1. ScY2GaN4 (Cm), at 7.5 GPa: GLLB-SC computed band-gap energy 2.71 eV
2. ordered AlSb0.25P0.75 (P-43m), in the unit cell of Al4AsP3: HSE06@PBE computed band-gap energy 1.04 eV
3. WMoS3Se (Cm), [001], [010] shear strain component = +2.25%: PBE0@PBE computed band-gap energy 2.11 eV
4. hexagonal BN, +1% equibiaxial strain in (0001), other strain components zero: DFT (LDA) computed band-gap energy 3.21 eV [experimental value: unstrained BN (hexagonal, P63/mmc): band gap = 5.9 eV]
5. Sc3InN4 (R-3m): HSEsol computed band-gap energy 1.66 eV
6. TiW2NbSi4 (Pmm2): rev-vdW-DF2 computed band-gap energy 0.00 eV
7. CrN (P63mc), on the lattice of MoN: AM05 (remark: doubtful) computed band-gap energy 0.00 eV
8. In2GaAlSb4 (Pmm2), -3% uniaxial strain along [010]: DFT (r2SCAN) computed band-gap energy 0.34 eV
9. KSnAs (P6_3mc): DFT (PBEsol) computed band-gap energy 0.40 eV [experimental value: band gap = 0.65 eV (powder, diffuse reflectance)]
10. AlB5As6 (P-62m): GFN1-xTB (tight binding) computed band-gap energy 0.21 eV
11. Ge3SSeTe (Cm), +1.6% [001] uniaxial strain: HSE06@PBE computed band-gap energy 0.27 eV
12. HfZrTi2S8 (Pmm2): AM05 computed band-gap energy 0.00 eV
13. LiNiO2 (R-3m), under an applied pressure of 10 GPa: DFT (r2SCAN) computed band-gap energy 0.00 eV [experimental value: LiNiO2 (R-3m) at ambient pressure: band gap = 0.4 eV (powder)]
14. SrZrO3 (Imma): DFT (PBE) computed band-gap energy 3.58 eV
15. ordered Ge0.75Si0.25O2 (C2/m): GLLB-SC computed band-gap energy 4.38 eV
16. Hg2Ga2SSe3, two-dimensional (2D) nanosheet: PBE+D3(BJ) computed band-gap energy 0.00 eV
17. Cu2InAlO4 (P-3m1): GW (G0W0@PBE) computed band-gap energy 1.80 eV
18. NbZrGe2O8 (P-4m2): DFT (PBE) computed band-gap energy 0.00 eV
19. zinc-blende AlP (F-43m): PBE0 computed band-gap energy 3.05 eV [experimental value: band gap = 2.5 eV]
20. Si4C3Ge (Pmm2): DFT (LDA) computed band-gap energy 0.00 eV
21. WMoS4 (P-3m1): HSE06@PBE computed band-gap energy 1.39 eV [experimental value: WMoS4 (alloy, P63/mmc): band gap = 1.4 eV (photoluminescence at ambient conditions)]
22. Sc2O2S (P63/mmc), +1.5% uniaxial strain along [1-100], other dimensions held: DFT (PBEsol) computed band-gap energy 1.90 eV
23. Pb2HfTiO6 (Pmm2), +0.8% biaxial strain in the (001) plane: DFT (r2SCAN) computed band-gap energy 2.71 eV
24. PbCdSSe (R3m): HSE06@PBE computed band-gap energy 1.34 eV